DFT results

Hg7S3Te4 in Imm2, #44 | r²SCAN | mean atomic volume: 31.1 Å^3/atom
AlCuMg2Se4 in I-42m, #121 | r²SCAN | mean atomic volume: 23.9 Å^3/atom
In2Au in Fm-3m, #225, +0.8% uniaxial strain parallel to [111] | PBEsol | mean atomic volume: 23.4 Å^3/atom; vs observed: unstrained In2Au (Fm-3m): volume = 22.91 Å³/atom (diffraction)
Ir3Ru3W2 in Amm2, #38 | HSE06 | mean atomic volume: 14.0 Å^3/atom